* orthorhombic RbMnPbF7 in Cmcm, #63: r2SCAN maximum atom-resolved spin moment 4.510 Bohr magnetons
* CoCrS2Br2, atomically thin sheet, -0.5% in-plane biaxial strain: PBE maximum atom-resolved spin moment 2.652 Bohr magnetons, total energy per atom referenced to zero strain 0.549 meV/atom, mean in-plane 2D stress (positive = tensile) -0.558 N/m
* Mn3WO6 in R3: PBE maximum atom-resolved spin moment 4.565 Bohr magnetons [experimental value: ordered moment = 4.4 μB (Ni3TeO6-type, for Mn, 5 K, neutron powder diffraction)]
* monoclinic Au2MnSiO4 in Pc, #7: r2SCAN maximum atom-resolved spin moment 4.520 Bohr magnetons
* LaFeAl2O6 in Fm-3m: RPBE (remark: not the ground state) maximum atom-resolved spin moment 3.698 Bohr magnetons
* rhombohedral BaFe2ZrO6 in R3, #146: SCAN maximum atom-resolved spin moment 3.964 Bohr magnetons
* monoclinic AgV2F7 in C2/c, #15: r2SCAN maximum atom-resolved spin moment 1.880 Bohr magnetons
* triclinic NaLiCrO3 in P1, #1: r2SCAN maximum atom-resolved spin moment 2.100 Bohr magnetons